PBE+D3(BJ) run on Be3ZnSi4C4S4, sheet (remark: doubtful: it includes the strain energy of another functional's geometry) finished: ΔE_mix vs. isostructural 2D BeSiCS and 2D ZnSiCS = -5.463 meV/atom
DFT-PBE run on NiPtGe2 (P21/m), (010) slab, 5.4 Å thick finished: vacuum work function = 4.71 eV
WC run on Hg (Im-3m), (001) slab, 7.6 Å thick finished: surface formation energy = 0.40 J/m²
DFT-PBEsol run on NiAs-type ZrTe finished: mean atomic volume = 23.2 A^3/atom [measured: volume = 22.49 Å³/atom (diffraction)]
RPBE run on InFe3C (Pm-3m) finished: net spin moment = 0.71 Bohr magnetons per atom
WC run on InAl3O6 (R3), neutral Al vacancy (site 2 of 3), 40-atom cell finished: computed largest energy gap near the Fermi level = 2.918 eV, computed electronic gap between occupied and empty levels = 0.000 eV
r2SCAN+D3(BJ) run on monoclinic GeP, 2D sheet, layer count 1 finished: average nearest-neighbour interatomic distance = 2.334 Å, z_max − z_min of the atomic positions = 4.895 Å, unit cell dimension a = 3.610 Å, cell parameter along the b axis = 21.11 Å
DFT-PBE run on CuPt-type GaAs0.5Sb0.5, (11-20) slab, 4.2 Å thick finished: ionization potential (IP) = 4.84 eV
DFT-PBEsol run on NbSSe (P-3m1), sheet, 4 layers finished: vacuum work function = 5.76 eV
PET-MAD-S 1.6 (machine-learned potential) run on Na2VBiO6 (R3) finished: elastic stiffness constant C44 = 27.12 GPa, highest phonon frequency at q = 0 for the cell used in the calculation = 712.7 cm⁻¹, Poisson's ratio (Voigt–Reuss–Hill average) = 0.295, longitudinal acoustic velocity (polycrystalline average) = 4.912 km s⁻¹, transverse sound velocity vt of the polycrystalline aggregate = 2.647 km s⁻¹, Debye temperature derived from elastic moduli = 377.1 K
HSE06@PBE run on stishovite (SiO2) (P42/mnm), (001) surface, 5.4 Å film finished: ionization potential (IP) = 9.35 eV [measured: SiO2 (amorphous): ionisation energy = 9.4 eV]
PBE+D3(BJ) run on Mo3ReS8 (Pmm2), Cl substituting for S (site 4 of 4), 1 in 16 (remark: doubtful) finished: near-Fermi-level density of states (DOS, window half-width ≈ 0.4 eV) = 0.355 states/eV per atom
PW91 run on MnZrBa2O6 (P4/mmm) (remark: not the ground state; doubtful: it includes the strain energy of another functional's geometry) finished: enthalpy of formation = -2.89 eV atom⁻¹
DFT-PBEsol run on InCo2Sb (P21), (100) slab, 9.9 Å thick finished: surface formation energy = 1.33 J/m²
PET-OMAD-S (machine-learned potential) run on ReWS2Te2 (Pm), 2D sheet, layer count 1 (remark: doubtful: it includes the strain energy of another functional's geometry) finished: enthalpy of formation = -0.27 eV atom⁻¹
r2SCAN+D3(BJ) run on Sn2GeSe6, 2D sheet finished: electron affinity χ = 5.45 eV
DFT (LDA) run on HfMoCO (P3m1), Nb substituting for Hf, 11.1% Nb finished: unit cell dimension a = 2.939 Å, lattice constant c = 5.825 Å, average distance from the dopant site to its 6 nearest neighbors = 2.279 Å, relative variation of the volume per atom = -0.443 %
DFT-PBEsol run on Ni2CoSi6 (Immm), (100) slab, 3.8 Å thick finished: vacuum work function = 4.71 eV
MACE-MPA-0+D3(BJ) (machine-learned potential) run on Pt2HfSe6 (C2/m), 2D sheet, layer count 1 finished: enthalpy of formation = -0.54 eV atom⁻¹
DFT-r2SCAN run on NaKTe (Pnma), (001) slab, 9.2 Å thick finished: ionization potential (IP) = 3.58 eV
DFT-PBEsol run on AlTaO4 (C2/m), neutral Ta-on-Al antisite, 36-atom cell, from the pure elements finished: defect formation energy = 3.09 eV
PET-OMat-S+D3(BJ) (machine-learned potential) run on ordered GaSb0.8As0.2 (I-4) finished: mean atomic volume = 27.5 A^3/atom
DFT-r2SCAN run on NbTiO4 (Cmmm), (100) slab, 6.6 Å thick finished: near-Fermi-level density of states (DOS, window half-width ≈ 0.2 eV) = 0.401 states/eV per atom
DFT-PBE run on tetragonal WSi2 (I4/mmm), (110) slab, 11.3 Å thick (remark: doubtful: it includes the strain energy of another functional's geometry) finished: surface formation energy = 2.27 J/m²
PBE+D3(BJ) run on PbSn3O8 (Cmmm), (010) surface, 3.5 Å film finished: vacuum work function = 6.31 eV
PW91 run on CrB-type VB (Cmcm), (001) surface, 8.9 Å film (remark: doubtful: it includes the strain energy of another functional's geometry) finished: surface formation energy = 3.82 J/m²
PBE+D3(BJ) run on Cu2As (P4/nmm), (001) surface, 5.9 Å film (remark: doubtful: it includes the strain energy of another functional's geometry) finished: surface formation energy = 1.32 J/m²
AM05 run on Al12MoWTa2 (Pmmm) (remark: doubtful) finished: near-Fermi-level density of states (DOS, window half-width ≈ 0.4 eV) = 0.375 states/eV per atom
PET-OMat-S (machine-learned potential) run on Ge7C (P-43m), neutral C vacancy, 32-atom cell, C-rich finished: defect formation energy = -0.33 eV
DFT-HSE06 run on Ge2Bi2InGaSe8, 2D sheet (remark: doubtful: it includes the strain energy of another functional's geometry) finished: ΔE_mix vs. isostructural 2D GeBiInSe4 and 2D GeBiGaSe4 = 5.243 meV/atom
DFT-r2SCAN run on MoTaSe4, 2D sheet finished: vacuum work function = 5.60 eV
DFT (LDA) run on 3R-NbS2 (R3m), sheet, 3 layers finished: near-Fermi-level density of states (DOS, window half-width ≈ 0.2 eV) = 0.841 states/eV per atom